{"formula": "ordered Cs0.5Rb0.5F", "sg": "Fm-3m", "xc": "r²SCAN", "volume [Å³ per atom]": 22}
{"formula": "PrPd5Cu2", "sg": "I4/mmm", "xc": "PBEsol", "volume [Å³ per atom]": 15}
{"formula": "La3Mg", "sg": "Pm-3m", "xc": "r²SCAN", "volume [Å³ per atom]": 34}
{"formula": "TiBeSi", "sg": "P63/mmc", "xc": "r²SCAN", "volume [Å³ per atom]": 13}
{"formula": "LaBAs2", "sg": "I-42d", "xc": "r²SCAN", "volume [Å³ per atom]": 20}
{"formula": "HfNb2Cd", "sg": "Cmm2", "xc": "r²SCAN+rVV10", "volume [Å³ per atom]": 19}
{"formula": "ordered BiI0.5Cl0.5", "sg": "Cm", "xc": "optB86b-vdW", "volume [Å³ per atom]": 36}
{"formula": "BaAg2GeS4", "sg": "I-42m", "xc": "r²SCAN+rVV10", "volume [Å³ per atom]": 23, "experimental value": "volume = 23.36 Å³/atom (diffraction)"}
{"formula": "Pb2SbTe", "sg": "P4/mmm", "xc": "r²SCAN", "volume [Å³ per atom]": 33}
{"formula": "Nb2O5", "sg": "C2", "xc": "PBEsol", "volume [Å³ per atom]": 14, "experimental value": "Nb2O5 (C2/c): volume = 11.91 Å³/atom (diffraction)"}
{"formula": "monoclinic WO2", "sg": "P21/c", "xc": "rev-vdW-DF2", "volume [Å³ per atom]": 11, "experimental value": "volume = 11.09 Å³/atom (diffraction)"}
{"formula": "TlInS2-III", "xc": "r²SCAN", "volume [Å³ per atom]": 24, "experimental value": "volume = 23.43 Å³/atom (diffraction)"}